Simulation summary

DFT-HSE06 predicts that B2 cesium iodide has a TD of 105 K. In experiments on it, the Debye temperature is 128 K (CsCl structure, calorimetric, near 0 K, low-temperature specific heat).
revPBE+D3 gives honeycomb sodium iridate (remark: without LO-TO splitting) an ω_max(Γ) of 538 cm-1.
optB88-vdW predicts that CeSi (cerium monosilicide) (Pnma) has a net magnetization of 0.47 μB/atom. Experimentally, it has a saturation moment per atom of 0.875 μB (orthorhombic FeB-type, single crystal).
PBE0 predicts that LiClO4 (Pnma) has a computed minimum direct band gap of 9.21 eV.
vdW-DF-cx gives PbFeO(BO3) (Pnma) a G (polycrystalline average) of 40.3 GPa, a polycrystalline Young's modulus E of 103 GPa, an isotropic Poisson's ratio of 0.282, a single-crystal elastic constant C11 of 81.6 GPa, a single-crystal elastic constant C12 of 41.8 GPa and a single-crystal elastic constant C13 of 68.2 GPa.
BEEF-vdW predicts that A15 triniobium aluminide (Pm-3n) has a cell volume per atom of 17.6 Å³ per atom.
r²SCAN+D4 predicts that Ca2CuO3 (dicalcium cuprate) (Immm) has a longitudinal sound speed of 7.21 km/s, a shear sound velocity of 4.10 km/s and a TD of 577 K. In the lab, Ca2CuO3 (Immm) shows a Debye temperature of 513 K (polycrystal, calorimetric, heat capacity fit).
DFT (LDA) gives Be3Al2Si6O18 beryl a computed energy gap of 5.41 eV. Measurements on Be3Al2Si6O18 (P6/mcc) find a band gap of 8.9 eV (single crystal, 300 K, estimate from VUV reflection and luminescence excitation spectra).